rock-salt LaSb in Fm-3m
functional: r²SCAN
volume per atom: 35 Å3/atom
expt.: volume 34.17 Å³/atom (diffraction)

TlInP2Se6 in P-1
functional: r2SCAN+D3
remark: D3 may have made this false
volume per atom: 27 Å3/atom
expt.: volume 26.06 Å³/atom (175 K, diffraction)